{"compound": "Ba2LaCu2TaO8", "space_group": "P4/mmm, tetragonal", "method": "PBE", "N(E) within ~0.4 eV of E_F [states/eV per atom]": 0.159}
{"compound": "niobium monohydride (001)", "space_group": "I4/mmm, tetragonal", "system": "9.8-Å-thick slab", "method": "PBE", "remark": "doubtful: it includes the strain energy of another functional's geometry", "surface energy γ [J/m2]": 2.41}
{"compound": "PtPd2Bi3", "space_group": "R-3c", "system": "(11-20) surface, 3.7 Å film", "method": "PBEsol", "E_vac − E_F [eV]": 4.69}
{"compound": "Ga3PAsSb (010)", "space_group": "Cm, monoclinic", "system": "6.2-Å-thick slab", "method": "PBE", "theoretical E_gap [eV]": 0.29}
{"compound": "rock salt calcium monotelluride (001)", "space_group": "Fm-3m, cubic", "system": "15.7-Å-thick slab", "method": "PET-OMAD-S (machine-learned potential)", "surface energy γ [J/m2]": 0.32}
{"compound": "GeSb2Se4", "space_group": "R3m", "system": "sheet, 1 layer", "method": "LDA", "remark": "doubtful", "electron affinity χ [eV]": 4.99}
{"compound": "ordered In0.5Ga0.5Se", "space_group": "R3m, rhombohedral", "method": "PET-OMAD-S+D3(BJ) (machine-learned potential)", "ΔH_f [eV/atom]": -0.45}
{"compound": "Na2Se", "space_group": "I4/mmm", "method": "B3LYP", "theoretical E_gap [eV]": 3.38}
{"compound": "zirconium disulphide (010)", "space_group": "P21/c, monoclinic", "system": "6.3-Å-thick slab", "method": "PBE0@PBE", "theoretical E_gap [eV]": 2.50, "observed": "bulk ZrS2 (P-3m1): band gap = 1.78 eV (single crystal, optical absorption)"}
{"compound": "ordered AlSe0.5S0.5", "space_group": "P3m1, trigonal", "system": "isolated sheet, 2 ML", "method": "PBEsol+D3(BJ)", "ionization energy [eV]": 5.76}
{"compound": "ordered Ge0.3Si0.7", "space_group": "C2, monoclinic", "system": "Sn(Ge) defect (site 1 of 2), 1-in-9 replacement", "method": "PET-MAD-S 1.6 (machine-learned potential)", "substitution energy E_sub [eV]": 0.54}
{"compound": "intermetallic AuCuSn8 (010)", "space_group": "C222, orthorhombic", "system": "12.2-Å-thick slab", "method": "PBE", "theoretical E_gap [eV]": 0.00}
{"compound": "GeSi5N8", "space_group": "I-4", "system": "neutral Si vacancy (site 2 of 2), 28-atom cell", "method": "r2SCAN+D3(BJ)", "theoretical widest DOS gap near the Fermi level E_F [eV]": 2.513, "theoretical energy of the lowest unoccupied state relative to the highest occupied state [eV]": 0.473}
{"compound": "BeSiCO", "space_group": "Pmm2, orthorhombic", "method": "PBEsol", "cell length a [angstrom]": 2.996, "length of lattice vector b [angstrom]": 3.018, "lattice constant c [angstrom]": 3.941}
{"compound": "BaSrF4", "space_group": "R-3m", "system": "(11-20) surface, 6.5 Å film", "method": "PBE", "surface energy γ [J/m2]": 0.45}
{"compound": "copper", "system": "H(i)[0] defect, simulation box of 27 atoms", "method": "PBEsol", "greatest distance moved by any host atom [angstrom]": 0.040}
{"compound": "elemental potassium", "system": "slab cut parallel to the (0001) plane, approximately 8 Å thick", "method": "PBE+SOC", "N(E) within ~0.2 eV of E_F [states/eV per atom]": 0.768}
{"compound": "CdTe", "system": "(110) film, about 14 Å thick, with Se for the outermost Te", "method": "MS2", "theoretical lowest direct bandgap [eV]": 1.290}
{"compound": "GaAlPSb", "space_group": "P3m1", "system": "(11-20) surface, 8.2 Å film", "method": "LDA", "ionization energy [eV]": 5.26}
{"compound": "germanium(IV) selenide (010)", "space_group": "Fdd2, orthorhombic", "system": "15.7-Å-thick slab", "method": "PBEsol", "theoretical lowest direct bandgap [eV]": 1.327, "observed": "bulk GeSe2 (P21/c): band gap = 2.5 eV (crystalline)"}
{"compound": "In2Al4NAs5", "space_group": "P3m1, trigonal", "system": "In(Al)[0] defect (site 2 of 4), 36-atom simulation cell, with respect to the elemental phases", "method": "PBE+rVV10L", "remark": "doubtful: it includes the strain energy of another functional's geometry", "E_form [eV]": 0.79}
{"compound": "SrCdSbF (100)", "space_group": "P4/nmm, tetragonal", "system": "4.4-Å-thick slab", "method": "PBEsol", "mean distance to the closest neighbouring atom [angstrom]": 2.566, "slab thickness between the outermost nuclei [angstrom]": 3.425, "shortest nearest-neighbor distance [angstrom]": 2.355}
{"compound": "Cd4HgTeSe4", "space_group": "Cm, monoclinic", "method": "PET-OMat-S+D3(BJ) (machine-learned potential)", "B_0 [GPa]": 47}
{"compound": "NbMoB4", "space_group": "P6/mmm", "system": "W substituting for Nb, 1 in 4", "method": "PBEsol", "cell length a [angstrom]": 3.060, "lattice constant c [angstrom]": 6.504, "⟨d⟩ from the doped site to its 12 NNs [angstrom]": 2.403, "relative change in volume per atom [%]": -0.561}
{"compound": "Hg2ZnTe3", "space_group": "Imm2", "system": "(100) surface, 9.1 Å film", "method": "HSE06", "theoretical E_gap [eV]": 1.51}
{"compound": "Ga3P2As", "space_group": "Imm2", "system": "neutral Ga vacancy (next to 1 As and 3 P), 30-atom cell", "method": "PBEsol", "average outward relaxation of the first-neighbor shell around the defect [angstrom]": -0.219, "greatest distance moved by any host atom [angstrom]": 0.305}
{"compound": "ordered Sn0.125Si0.375Ge0.5", "space_group": "P3m1, trigonal", "system": "V(Si)[0] defect (site 3 of 3), simulation box of 32 atoms", "method": "r2SCAN+rVV10", "N(E) within ~0.4 eV of E_F [states/eV per atom]": 0.159}
{"compound": "ordered GaP0.2As0.8 (11-20)", "space_group": "R3m, rhombohedral", "system": "7.9-Å-thick slab", "method": "PBEsol", "surface energy γ [J/m2]": 0.70}
{"compound": "GeSb2SeTe3", "system": "Cl(Te) defect (next to 3 Ge and 3 Sb) in a sheet, 1-in-12 replacement", "method": "r2SCAN", "remark": "doubtful: the moment doesn't fit the electron count, so bands are partly filled on this k-mesh", "net spin magnetic moment per cell [μ_B]": 0.556, "maximum atom-resolved spin moment [μ_B]": 0.034}
{"compound": "chalcopyrite zinc silicon diarsenide", "system": "Bi(Si) defect, 1-in-8 replacement", "method": "PBEsol", "substitution energy E_sub [eV]": 1.54}
{"compound": "rhombohedral nickel subsulphide (10-11)", "system": "8.1-Å-thick slab", "method": "r2SCAN", "remark": "doubtful: it includes the strain energy of another functional's geometry", "surface energy γ [J/m2]": 0.82}
{"compound": "elemental chromium", "system": "slab cut parallel to the (001) plane, ca. 10 Å thick, outermost chromium exchanged for iron", "method": "WC", "remark": "doubtful", "E_vac − E_F [eV]": 4.46}